First-principles data

Within DFT (r2SCAN), the orthorhombic NbPtGe (112) surface [Pnma] is found to have a surface energy of 1.51 J/m2.
trigonal NaScP2S6 [P-31c] was studied in hybrid DFT (HSE06), where its theoretical minimum direct band gap equals 3.51 eV.
the tetragonal MgTaIr2 (112) surface [I4/mmm] was studied in DFT (r2SCAN), where its vacuum work function equals 4.42 eV.
Within DFT (PBEsol), Ni8GaAs2 [Immm] is found to have a magnetic moment of 0.00 μB per atom.
Ba24Pt3ZrTi20O72 [P3m1] was studied in hybrid DFT (HSE06), where its theoretical VBM–CBM gap equals 3.51 eV.
Within DFT (r2SCAN), tetragonal thallium indium ditelluride is found to have a volume of 34.1 Å^3/atom. Experimentally, TlInTe2 (I4/mcm) has a volume of 32.38 Å³/atom (diffraction).
Within DFT (r2SCAN), Lu17Al6RuO36 [P1] is found to have a volume of 12.3 Å^3/atom.
Be2Sn2AsP3 [C2] was studied in DFT (r2SCAN), where its ρ equals 4.30 g cm⁻³, its energy above the convex hull of competing phases equals 6 meV/atom and its cohesive energy (E_coh) equals 3.68 eV atom⁻¹.